DFT results

r2SCAN+U+rVV10 run on Cs2VCl4F2 [C2/m] finished: mean atomic volume = 25.7 Å³ per atom
r2SCAN run on PtAg3 [P4/mmm] finished: mean atomic volume = 16.6 Å³ per atom
r2SCAN run on NbMnRuGe [F-43m] finished: mean atomic volume = 13.8 Å³ per atom
r2SCAN+U+rVV10 run on CsMoCl6 [R3m] finished: mean atomic volume = 31.7 Å³ per atom
r2SCAN run on Sr3Zn4Ga4 [Immm] finished: mean atomic volume = 22.8 Å³ per atom
r2SCAN+rVV10 run on Fr2Ag2ZrTe4 [C222] finished: mean atomic volume = 37.1 Å³ per atom
r2SCAN+U+rVV10 run on CsCdTiCl6 [C2] finished: mean atomic volume = 32.1 Å³ per atom
r2SCAN run on LaOsGeSi [P21/m] finished: mean atomic volume = 19.9 Å³ per atom
r2SCAN run on LaPt2Zn2 [P4/mmm] finished: mean atomic volume = 19.6 Å³ per atom
r2SCAN run on SrYAl4 [F-43m] finished: mean atomic volume = 21.7 Å³ per atom
r2SCAN+U+rVV10 run on Tl2CrUCl8 [P-1] finished: mean atomic volume = 29.0 Å³ per atom
r2SCAN run on K5GaO4 [Pmmn] finished: mean atomic volume = 19.5 Å³ per atom
r2SCAN+rVV10 run on CsRbSnTe2Se [C2/m] finished: mean atomic volume = 43.1 Å³ per atom
r2SCAN+U run on CsFeP2O7 (cesium iron(III) diphosphate) [P21/c] finished: mean atomic volume = 14.3 Å³ per atom [experiment: volume 14.09 Å³/atom (293 K, diffraction)]
r2SCAN run on La2YRh4Sb3 [P-4m2] finished: mean atomic volume = 22.4 Å³ per atom
r2SCAN run on Zr2Ta4Ga3C3 [C2/c] finished: mean atomic volume = 14.9 Å³ per atom
r2SCAN run on MgIr3B2 [P6/mmm] finished: mean atomic volume = 12.8 Å³ per atom
r2SCAN run on AgPd(SO4)2 [P-1] finished: mean atomic volume = 11.9 Å³ per atom
r2SCAN run on Ca2MgNiGa6 [P-3m1] finished: mean atomic volume = 19.7 Å³ per atom
r2SCAN run on Ti2Zn [Cmcm] finished: mean atomic volume = 16.1 Å³ per atom
r2SCAN run on Ni8AlGe2 [C2/m] finished: mean atomic volume = 11.3 Å³ per atom
r2SCAN+rVV10 run on Rb7O2Br3 [I4/mmm] finished: mean atomic volume = 33.8 Å³ per atom
r2SCAN run on Nb2V3W6 [C2/m] finished: mean atomic volume = 15.6 Å³ per atom
r2SCAN+rVV10 run on Fr5O6At [C2/m] finished: mean atomic volume = 24.7 Å³ per atom
r2SCAN+rVV10 run on K2BePo2 [Ibam] finished: mean atomic volume = 34.8 Å³ per atom
r2SCAN+rVV10 run on C2H6O2S [Cmcm] finished: mean atomic volume = 8.9 Å³ per atom [experiment: volume 9.22 Å³/atom (4 K, diffraction)]
r2SCAN run on K2TaH7 [C2/c] finished: mean atomic volume = 11.3 Å³ per atom
r2SCAN run on Hf3NiZn2Al3 [P-62m] finished: mean atomic volume = 16.3 Å³ per atom
r2SCAN+rVV10 run on C5H5AuClNO [P-1] finished: mean atomic volume = 12.3 Å³ per atom [experiment: volume 12.81 Å³/atom (150 K, diffraction)]
r2SCAN run on V2Rh3Ir3 [Amm2] finished: mean atomic volume = 13.6 Å³ per atom
r2SCAN run on CuAg7Zn4 [P-1] finished: mean atomic volume = 15.7 Å³ per atom
r2SCAN run on Ag7Zn2GaSn2 [Cmmm] finished: mean atomic volume = 18.5 Å³ per atom